First-principles data

body-centered cubic molybdenum by DFT-PBE → elastic modulus C44 102.5 GPa, ν_VRH 0.299, longitudinal sound speed in the polycrystalline material 6.453 km s⁻¹, transverse acoustic velocity vT in polycrystalline form 3.454 km s⁻¹, elastic-constant Debye temperature TD 457.6 K [measured: C44 109.2 GPa (bcc, 298 K), Poisson's ratio 0.32 (bcc, 298 K), longitudinal speed of sound 6250 m/s (bcc), transverse speed of sound 3350 m/s, or 3.35 km/s (bcc), Debye temperature 450 K (low-temperature value)]
rhombohedral CoAl5 (space group R-3c) by PET-OMat-S (machine-learned potential) → elastic modulus C44 15.31 GPa
rhombohedral Cd4ZnSe4Te (space group R3m) by DFT-PBE → elastic modulus C44 13.42 GPa, ν_VRH 0.344, longitudinal sound speed in the polycrystalline material 3.461 km s⁻¹, transverse acoustic velocity vT in polycrystalline form 1.685 km s⁻¹, elastic-constant Debye temperature TD 181.9 K
rhombohedral Co2AgAl2 (space group R-3m) by PET-OMat-S (machine-learned potential) → elastic modulus C44 47.24 GPa, ν_VRH 0.328, longitudinal sound speed in the polycrystalline material 5.298 km s⁻¹, transverse acoustic velocity vT in polycrystalline form 2.679 km s⁻¹, elastic-constant Debye temperature TD 372.1 K
cubic metallic silver (space group Fm-3m) by DFT-PBE → elastic modulus C44 41.18 GPa [measured: C44 46.1 GPa (fcc, 298 K)]
tetragonal Ni9Sn2Sb (space group I4/mmm) by SevenNet-l3i5 (machine-learned potential) → elastic modulus C44 70.49 GPa, ν_VRH 0.371, longitudinal sound speed in the polycrystalline material 5.005 km s⁻¹, transverse acoustic velocity vT in polycrystalline form 2.267 km s⁻¹, elastic-constant Debye temperature TD 323.9 K
wurtzite indium monoantimonide (space group P6_3mc) by PET-MAD-S 1.6+D3(BJ) (machine-learned potential) → elastic modulus C44 16.32 GPa, ν_VRH 0.304, Vickers hardness HV from an empirical formula 3.073 GPa, longitudinal sound speed in the polycrystalline material 3.559 km s⁻¹, transverse acoustic velocity vT in polycrystalline form 1.887 km s⁻¹, elastic-constant Debye temperature TD 193.1 K [measured: InSb (F-43m): longitudinal speed of sound 3.4 km/s, transverse speed of sound 1.91 km/s (293 K), Debye temperature 205 K (from elastic constants, ultrasonic elastic constants at low temperature); InSb (sphalerite, F-43m): Poisson's ratio 0.27; InSb (zincblende, F-43m): Knoop hardness 223 kgf/mm² (300 K)]
trigonal Co6Pd (space group P-3m1) by MEAM (force field) → elastic modulus C44 82.31 GPa
Cs2SnF6 (space group P-3m1) by CHGNet 0.3.0 (machine-learned potential) → elastic modulus C44 6.75 GPa, ν_VRH 0.338, longitudinal sound speed in the polycrystalline material 2.599 km s⁻¹, transverse acoustic velocity vT in polycrystalline form 1.287 km s⁻¹, elastic-constant Debye temperature TD 155.7 K
Hg4S3Se (space group P3m1), on the lattice of Cd4S3Se by Stillinger-Weber (force field) → elastic modulus C44 20.49 GPa, ν_VRH 0.346, longitudinal sound speed in the polycrystalline material 3.486 km s⁻¹, transverse acoustic velocity vT in polycrystalline form 1.692 km s⁻¹, elastic-constant Debye temperature TD 192.2 K
TaSi3C4 (space group P3m1) by PET-MAD-S 1.6 (machine-learned potential) → elastic modulus C44 104.3 GPa, ν_VRH 0.226, longitudinal sound speed in the polycrystalline material 8.271 km s⁻¹, transverse acoustic velocity vT in polycrystalline form 4.923 km s⁻¹, elastic-constant Debye temperature TD 723.5 K
rhombohedral TiCoGe2Si2 (space group R3m) by MACE-MPA-0 (machine-learned potential) → elastic modulus C44 86.72 GPa, ν_VRH 0.288, longitudinal sound speed in the polycrystalline material 5.888 km s⁻¹, transverse acoustic velocity vT in polycrystalline form 3.211 km s⁻¹, elastic-constant Debye temperature TD 427.6 K
rhombohedral In6AlP7 (space group R3m) by PET-MAD-S 1.6 (machine-learned potential) → elastic modulus C44 27.73 GPa, ν_VRH 0.294, Vickers hardness HV from an empirical formula 4.806 GPa, longitudinal sound speed in the polycrystalline material 4.962 km s⁻¹, transverse acoustic velocity vT in polycrystalline form 2.678 km s⁻¹, elastic-constant Debye temperature TD 304.7 K
tetragonal SnPbSi6 (space group P-42m) by DFT-PBE (remark: doubtful) → elastic modulus C44 51.64 GPa, ν_VRH 0.251, longitudinal sound speed in the polycrystalline material 5.299 km s⁻¹, transverse acoustic velocity vT in polycrystalline form 3.056 km s⁻¹, elastic-constant Debye temperature TD 348.5 K
Cd3BeS3Se (space group R3m) by PET-OMAD-S (machine-learned potential) → elastic modulus C44 19.51 GPa, ν_VRH 0.342, longitudinal sound speed in the polycrystalline material 4.409 km s⁻¹, transverse acoustic velocity vT in polycrystalline form 2.162 km s⁻¹, elastic-constant Debye temperature TD 256.6 K
tetragonal YPbPSe (space group P4/mmm), keeping the YPbPS lattice by DFT-PBE → elastic modulus C44 21.43 GPa, ν_VRH 0.282, longitudinal sound speed in the polycrystalline material 4.512 km s⁻¹, transverse acoustic velocity vT in polycrystalline form 2.485 km s⁻¹, elastic-constant Debye temperature TD 283.3 K
tetragonal Cs2LiGaI6 (space group P4/mmm) by PET-MAD-S 1.6 (machine-learned potential) → elastic modulus C44 6.14 GPa
trigonal SiGe11 (space group P3m1) by PET-MAD-S 1.6 (machine-learned potential) → elastic modulus C44 33.36 GPa
Re2Cr (space group P-3m1) by MACE-MPA-0 (machine-learned potential) → elastic modulus C44 45.44 GPa, ν_VRH 0.375, longitudinal sound speed in the polycrystalline material 4.403 km s⁻¹, transverse acoustic velocity vT in polycrystalline form 1.966 km s⁻¹, elastic-constant Debye temperature TD 272.5 K
bunsenite (nickelous oxide) by DFT-PBE (remark: doubtful) → elastic modulus C44 41.84 GPa, ν_VRH 0.390, longitudinal sound speed in the polycrystalline material 6.322 km s⁻¹, transverse acoustic velocity vT in polycrystalline form 2.690 km s⁻¹, elastic-constant Debye temperature TD 435.2 K [measured: C44 105 GPa, Poisson's ratio 0.28 (single crystal, 298 K), longitudinal speed of sound 6.58 km/s (298 K), transverse speed of sound 3.68 km/s (293 K), Debye temperature 595 K (NaCl-type, T -> 0 K)]
rhombohedral Zn4SeTe3 (space group R3m) by Stillinger-Weber (force field) → elastic modulus C44 23.62 GPa
trigonal Cd6S5Te (space group P3m1) by DFT-PBEsol (remark: doubtful) → elastic modulus C44 13.41 GPa, ν_VRH 0.393, longitudinal sound speed in the polycrystalline material 3.825 km s⁻¹, transverse acoustic velocity vT in polycrystalline form 1.606 km s⁻¹, elastic-constant Debye temperature TD 182.1 K
trigonal VCo2Si6 (space group P-3m1) by MACE-MPA-0 (machine-learned potential) → elastic modulus C44 86.64 GPa, ν_VRH 0.301, longitudinal sound speed in the polycrystalline material 6.895 km s⁻¹, transverse acoustic velocity vT in polycrystalline form 3.682 km s⁻¹, elastic-constant Debye temperature TD 511.7 K
trigonal Ga3SbAs2 (space group P3m1) by SevenNet-0 (machine-learned potential) → elastic modulus C44 15.38 GPa, ν_VRH 0.324, Vickers hardness HV from an empirical formula 2.823 GPa, longitudinal sound speed in the polycrystalline material 3.721 km s⁻¹, transverse acoustic velocity vT in polycrystalline form 1.899 km s⁻¹, elastic-constant Debye temperature TD 214.8 K